Within PBE, a (10-10) film of MoP (about 8 Å thick) is found to have a work function of 4.81 eV. A (010)-oriented film of NiSi (nickel silicide) (around 8 angstroms thick, outermost nickel swapped out for palladium) was studied in PBE, where its work function equals 4.82 eV. The (10-10) surface of ZnAl2 (space group P-3m1) (9.7 Å film) was studied in r²SCAN+D4, where its work function equals 4.18 eV. Within PBEsol+D3(BJ), substitutional As on the Te site (6-fold site) in a sheet of Sb₂Te₃ (in-plane strain εxx = εyy = -2%, 16.7% As) is found to have a work function of 5.00 eV. Within r2SCAN, β-MoSi₂ (11-20) (3.8 Å slab) is found to have a work function of 4.49 eV. Measurements on MoSi2 (I4/mmm) find a work function of 4.73 eV. A (311)-oriented film of Au (around 9 angstroms thick, outermost gold swapped out for aluminum) was studied in PBEsol, where its work function equals 4.65 eV. Within PBE, the (110) surface of Heusler LuCu2In (space group Fm-3m) (7.0 Å film) is found to have a work function of 3.93 eV. The (10-11) surface of hcp Y (space group P63/mmc) (8.2 Å film) was studied in vdW-DF-C09, where its work function equals 2.48 eV. In the lab, Y (P63/mmc) shows a work function of 3.1 eV (photoelectric measurement).